Computed values

PET-MAD-S 1.6 (machine-learned potential) run on hP12-WB2, Va_B[0] (site 1 of 3), supercell of 48 atoms, under boron-rich conditions finished: formation energy = 2.58 eV
WC run on MgZn2Te3 in Imm2, (100) surface, 8.7 Å film finished: calculated band gap = 2.05 eV
DFT-PBEsol run on double perovskite Cs2AgInBr6 in Fm-3m, #225 (remark: doubtful: the cell is unstable against strain in DFT) finished: elastic constant C11 = -26.31 GPa, elastic constant C12 = 56.32 GPa, elastic constant C44 = 9.78 GPa
hybrid DFT (HSE06) run on cubic Cs2TiCl6 in Fm-3m, #225, (111) surface, 5.9 Å thick finished: calculated band gap = 3.77 eV [experimental value: Cs2TiCl6 (Fm-3m): optical gap 2.54 eV (film, optical absorption onset)]
DFT-PBEsol run on L12 NbCo3 in Pm-3m, (111) surface, 6.2 Å film finished: surface energy = 3.02 J/m²
DFT (LDA) run on beta-NiAl, (110) surface, 10.1 Å thick finished: work function = 4.86 eV [experimental value: work function 4.8 eV (single crystal, (110) face)]
PET-OMAD-S (machine-learned potential) run on tetragonal Te5Se3 in I4/mmm, #139 finished: formation energy = 0.03 eV per atom
DFT-PBE run on MoTe4Br, Va_Mo[0] in a sheet, 36-atom supercell finished: ionization potential = 4.96 eV
PBEsol+D3 run on trigonal CdZn2SSe2 in P3m1, #156, (11-20) surface, 4.0 Å thick finished: calculated band gap = 2.66 eV
DFT (r2SCAN) run on tetragonal HfO2 in P42/nmc, #137, (100) surface, 9.0 Å thick (remark: doubtful: it includes the strain energy of another functional's geometry) finished: surface energy = 1.78 J/m²
DFT-PBE run on tetragonal Bi2O2S in I4/mmm, #139, (100) surface, 5.7 Å thick (remark: doubtful: it includes the strain energy of another functional's geometry) finished: surface energy = 0.73 J/m²
DFT-PBE run on osbornite (TiN), (110) surface, 10.4 Å thick finished: work function = 3.15 eV [experimental value: TiN (Fm-3m): work function 3.75 eV]
DFT (LDA) run on rhombohedral YAlO3 in R-3, #148 finished: volume = 10.9 Å³ per atom [experimental value: YAlO3 (P63/mmc): volume 12.34 Å³/atom (diffraction)]
hybrid DFT (HSE06) run on B1 CdS, (110) surface, 9.5 Å thick finished: calculated band gap = 0.41 eV [experimental value: bulk CdS (phase not stated): band gap 2.4 eV (bulk crystal)]
SCAN run on BN, Ge_N in a sheet, site fraction 1/16 finished: net spin moment of the cell = 1 μB, largest spin moment on one atom = 0.359 μB
DFT (r2SCAN) run on cubic Ni3RuAl4 in Im-3m, #229 finished: density of states within about 0.4 eV of the Fermi level = 0.426 states/eV per atom, shear modulus (Hill average) = 87.02 GPa, Young's modulus (Hill average) = 226.3 GPa, highest zone-centre vibration of the computed cell = 403.9 cm⁻¹, energy of mixing from RuAl and NiAl in the Pm-3m structure = -24.02 meV/atom, Poisson's ratio (Hill average) = 0.300
DFT-PBE run on epsilon-Fe3N, Va_Fe[0], supercell of 24 atoms, under iron-rich conditions finished: formation energy = 1.14 eV
DFT-PBE run on Pd in Fm-3m finished: Drude plasma energy (mean over directions) = 7.028 eV, resistivity times mean free path, ρλ (mean over directions) = 4.332 10⁻¹⁶ Ω m² [experimental value: plasma energy 5.5 eV]
DFT (r2SCAN) run on orthorhombic Mg2Bi3SbO12 in Cmm2, #35 finished: volume = 12.3 Å³ per atom
DFT (r2SCAN) run on orthorhombic Hf2TiVO8 in C222, #21 (remark: doubtful) finished: density of states within about 0.4 eV of the Fermi level = 0.260 states/eV per atom, spin polarisation near the Fermi level = 99.58 %
DFT-PBE run on Zr3Si3N8 in R3, neutral N vacancy (next to 3 Si), 28-atom cell finished: net spin moment of the cell = 1 μB, largest spin moment on one atom = 0.079 μB
HSE06@PBE run on monoclinic GaAlS3 in C2/m, #12, (100) surface, 22.7 Å thick finished: calculated band gap = 2.42 eV
LAK run on WMoTe4, nanosheet finished: calculated band gap = 1.18 eV
PET-OMat-S+D3(BJ) (machine-learned potential) run on tetragonal Sr2S3 in I41md, #109 finished: formation energy = -1.79 eV per atom
rev-vdW-DF2 run on tetragonal FeSe in P4/nmm, #129, nanosheet, 4 layers thick (remark: doubtful) finished: mean distance to the nearest neighbour = 2.300 Å, height between the outermost atoms = 19.29 Å, mean spacing of the layers = 5.494 Å
DFT (r2SCAN) run on BeZnSe2 in R3m, neutral Zn vacancy, 28-atom cell, from the pure elements finished: formation energy = 3.48 eV
PET-OMAD-S (machine-learned potential) run on InBr in Cmcm finished: volume = 30.4 Å³ per atom [experimental value: volume 32.67 Å³/atom (diffraction)]
DFT-PBEsol run on beta-Sn, (110) surface, 10.3 Å thick finished: work function = 4.26 eV [experimental value: Sn (β (white), I41/amd): work function 4.42 eV (photoelectric)]
SCAN run on Ga5AlN6 in P31m finished: calculated widest gap near the Fermi level = 2.427 eV, calculated gap between filled and empty levels = 2.427 eV
DFT-PBEsol run on rocksalt ZrC finished: density of states within about 0.4 eV of the Fermi level = 0.159 states/eV per atom, shear modulus (Hill average) = 170.5 GPa, Young's modulus (Hill average) = 412.6 GPa, elastic constant C11 = 497.1 GPa, elastic constant C12 = 106.9 GPa, elastic constant C44 = 155.9 GPa [experimental value: shear modulus 170 GPa (cubic, polycrystal, 293 K), Young's modulus 380 GPa (face-centred cubic, 293 K), C11 470 GPa (roughly, at room temperature, from phonon dispersion curves), C12 98.7 GPa (cubic, single crystal, 298 K), C44 160 GPa (rock salt (B1))]
vdW-DF-cx run on AlBNSb in P3m1, (11-20) surface, 6.8 Å film finished: calculated band gap = 0.35 eV
DFT-PBEsol run on CoAl, (110) film, about 8 Å thick, with Ge for the outermost Al finished: density of states within about 0.2 eV of the Fermi level = 0.627 states/eV per atom